Calculated properties

Formula; Symmetry; System; Functional; Remark; Result; measured
BaLuNi2O5; P4/mmm, tetragonal; -; r2SCAN; -; highest spin magnetic moment among all atomic sites 1.340 Bohr magnetons; -
CdMnO2; C2/m, monoclinic; -0.8% [100] uniaxial strain; PBE+U; -; highest spin magnetic moment among all atomic sites 4.660 Bohr magnetons; -
Al3O6V; R3, rhombohedral; -; PBE; -; highest spin magnetic moment among all atomic sites 1.825 Bohr magnetons; -
Mn5O8; C2/m; -1% biaxial strain in the (001) plane; PBEsol; doubtful: this method may have relaxed the cell to another structure than the given one; "highest spin magnetic moment among all atomic sites 3.876 Bohr magnetons; E_strain 1.711 meV/atom; mean in-plane stress (negative in compression) -2.424 GPa"; unstrained Mn5O8 (C2/m): ordered moment = 3.8 μB (for Mn, 9 K, neutron powder diffraction)
CoF8HfLi2; I-4, tetragonal; -; PBE+U; -; highest spin magnetic moment among all atomic sites 2.810 Bohr magnetons; -
F3FeLi; Cmc21, orthorhombic; (001) in-plane biaxial strain of +2.4%; LDA; -; "highest spin magnetic moment among all atomic sites 3.556 Bohr magnetons; E_strain 4.298 meV/atom; mean in-plane stress (negative in compression) 3.421 GPa"; -
K2NiO6Sn2; C2221, orthorhombic; -; PBE+U; -; highest spin magnetic moment among all atomic sites 1.780 Bohr magnetons; -
F6Fe2Hg2O; Fd-3m, cubic; -; PBE+U; -; highest spin magnetic moment among all atomic sites 3.840 Bohr magnetons; -
Ba2CrSi3; Pnma, orthorhombic; -; PBE; -; highest spin magnetic moment among all atomic sites 3.060 Bohr magnetons; -
F4LiV; I41/a, tetragonal; moments aligned ferromagnetically; PBEsol; -; highest spin magnetic moment among all atomic sites 1.583 Bohr magnetons; -
VF2; P42/mnm; +0.5% biaxial strain in the (001) plane; TPSS; -; highest spin magnetic moment among all atomic sites 2.682 Bohr magnetons; -
Co3Mn4O12Sr; Im-3, cubic; -; r2SCAN; -; highest spin magnetic moment among all atomic sites 3.520 Bohr magnetons; -
NiSbSc; F-43m, cubic; keeping the HoNiSb lattice; r2SCAN; -; highest spin magnetic moment among all atomic sites 0.000 Bohr magnetons; -
AlCr3Mg2O8; C2/m, monoclinic; -; r2SCAN; -; highest spin magnetic moment among all atomic sites 2.880 Bohr magnetons; -
Ca2Mn2O6Sr; I4/mmm, tetragonal; -; r2SCAN; -; highest spin magnetic moment among all atomic sites 3.410 Bohr magnetons; -
FeCoSi; P-3m1; +2.4% biaxial strain in the (0001) plane; PBE; -; "highest spin magnetic moment among all atomic sites 2.729 Bohr magnetons; mean in-plane stress (negative in compression) 9.970 GPa"; -
Li4Mn3Nb3O16Te2; Cm, monoclinic; -2.4% [010] uniaxial strain; PBE; not the ground state; "highest spin magnetic moment among all atomic sites 3.999 Bohr magnetons; E_strain 4.278 meV/atom; applied uniaxial stress (σ > 0 for tension) -2.979 GPa"; -
F5Li2Mn; C2/c, monoclinic; +2% [010] uniaxial strain, lateral dimensions fixed; PBEsol; not the ground state; "highest spin magnetic moment among all atomic sites 3.157 Bohr magnetons; E_strain 1.338 meV/atom; applied uniaxial stress (σ > 0 for tension) 2.022 GPa"; -
MnO4Sn2; Fd-3m, cubic; -; PBE+U; -; highest spin magnetic moment among all atomic sites 4.590 Bohr magnetons; -
NaLiCr2F8; Immm; -; PBE; -; highest spin magnetic moment among all atomic sites 2.767 Bohr magnetons; -
MnFeAs; P-62m; -; r2SCAN; -; highest spin magnetic moment among all atomic sites 3.486 Bohr magnetons; MnFeAs (tetragonal, P4/nmm): ordered moment = 3.6 μB (for Mn, 290 K)
FeNiO2; C2/m, monoclinic; +1% [010] uniaxial strain, lateral dimensions fixed; LDA; -; highest spin magnetic moment among all atomic sites 3.178 Bohr magnetons; -
Gd4NiGa6Si6; Im-3m; -; PBE+U; -; highest spin magnetic moment among all atomic sites 6.910 Bohr magnetons; -
GeRhSi2V3; Pnma, orthorhombic; -; PBE; -; highest spin magnetic moment among all atomic sites 0.000 Bohr magnetons; -